Calculated properties

At the DFT (r2SCAN) level, Fe5Ge (space group P-3m1) shows a formation energy of -0.05 eV per atom. At the a hydrogen-like model (on r²SCAN's band mass) level, a nitrogen vacancy in GaZn$_{2}$SbN$_{4}$ (space group Pmn2$_{1}$) (remark: a hydrogen-like estimate) shows a donor ionisation energy E$_{C}$ − E$_{D}$ calculated with DD-RSH-CAM of 0.01 eV and a DD-RSH-CAM depth of the deepest anion vacancy defect level, measured from the nearer of the VBM and CBM of 0.01 eV. At the r²SCAN+rVV10 level, BiO$_{5}$As (space group C2/c) shows a calculated density of 5.93 g/cm3, an energy relative to competing phases of 231 meV/atom and a crystal binding energy relative to isolated atoms of 3.86 eV per atom. According to r²SCAN+D4, Sc2ZrC2Bi2 (space group R-3m) has a barrier height for layer gliding of 1.82 meV Å⁻² and a sliding energy barrier (higher value if there are two interlayer gaps) of 1.82 meV Å⁻². At the derived from HSE06, and from the study of doping limits (r²SCAN, against HSE06's band edges) level, Li2Mg5Ga4Te12 (space group Pc) shows an energy difference between the n-type and p-type doping limits of 0.69 eV. According to r²SCAN+rVV10, TeO$_{2}$ (space group P2$_{1}$2$_{1}$2$_{1}$) has a formation energy of -1.06 eV per atom. Experiment gives TeO2 (P41212) a formation enthalpy of -323.3 kJ/mol, or -1.117 eV/atom (298 K, Barin thermochemical tables). At the DFT (r2SCAN) level, Ru$_{3}$Zr$_{3}$SiP$_{2}$ (11$\bar{2}$1) (space group P$\bar{6}$2m) shows a surface energy σ of 1.88 J/m2. According to DFT (r2SCAN), Ba4Tb8Rh14Ir9 (space group P2/m) has a mean atomic volume of 19.2 Å3/atom. According to r²SCAN+rVV10, Ba$_{3}$SiO (space group Pnma) has a compression modulus of 33 GPa. According to PET-MAD, on structures that it relaxed and DFT didn't, Zr$_{4}$Y$_{2}$C$_{3}$N$_{3}$ (001) (space group P2$_{1}$/m) (remark: on (001), nearest to N) has an energy barrier for dissociating gaseous H$_{2}$ on the surface from a machine learning force field (MLFF), with structures optimised by the same model of 0.51 eV and an energy of the H$_{2}$ dissociation transition state, optimised and evaluated with a machine-learned interatomic potential of 0.51 eV. At the r²SCANh level, SnBe$_{6}$Zn$_{6}$CuS$_{14}$ (space group P1) shows a formation energy of -0.95 eV per atom. At the r²SCAN+U level, the (110) surface of cobalt oxide (CoO$_{2}$) (space group I4$_{1}$/amd) (on: cation) (remark: with the H2O split) shows an adsorption energy for H$_{2}$O bound to a cationic metal or metalloid centre of -1.29 eV. At the DFT (r2SCAN) level, yttrium hafnium sulfide (YHf$_{7}$S$_{12}$) (space group C2/m) shows a shear modulus of 49 GPa and a Young's modulus (Y) of 122 GPa. According to r²SCAN+rVV10, BaPdGa$_{6}$ intermetallic (space group P4/mmm) has a formation energy of -0.51 eV per atom. According to DFT (r2SCAN), LaIr2 (space group Fd-3m) has a formation energy of -0.79 eV per atom. At the r²SCAN+U level, SrFeO3 (space group P63/mmc) shows a formation energy of -2.21 eV per atom. At the DFT (r2SCAN) level, CsCl-type PdMg (221) (space group Pm$\bar{3}$m) shows a workfunction of 3.96 eV. At the r²SCAN+U+rVV10 level, TiGe$_{6}$NbMoF$_{24}$ (space group P$\bar{1}$) shows a formation energy of -2.68 eV per atom. According to DFT (r2SCAN), tantalum mercury telluride (Ta$_{4}$HgTe$_{2}$) (space group I4/mmm) has a formation energy of -0.18 eV per atom. At the the study of a defect (r²SCAN, against HSE06's band edges) level, interstitial H in ZnAl2Te4 (space group Pnma) shows an E$_{form}$ (mid-gap Fermi level, growth conditions favoring the defect) of 1.52 eV. At the r²SCAN+rVV10 level, Ta$_{2}$SiTe$_{4}$ (space group P2$_{1}$/c) shows a compression modulus of 42 GPa. At the DFT (r2SCAN) level, titanium molybdenum nitride (Ti$_{7}$MoN$_{8}$) (space group Amm2) shows a shear modulus of 180 GPa and a Young's modulus (Y) of 451 GPa. According to RPBE, Mg$_{3}$Pt intermetallic (space group P6$_{3}$/mmc) has a RPBE-calculated hydrogen adsorption energy ΔE_H* of -0.16 eV. At the the study of doping limits (r²SCAN+rVV10, against HSE06's band edges) level, barium scandium indium selenide (Ba$_{2}$ScInSe$_{5}$) (space group Cmc2$_{1}$) shows an E$_{pin}$(p-type) − E$_{VBM}$ of -0.20 eV and an n-type doping limit below the conduction band minimum of 0.11 eV.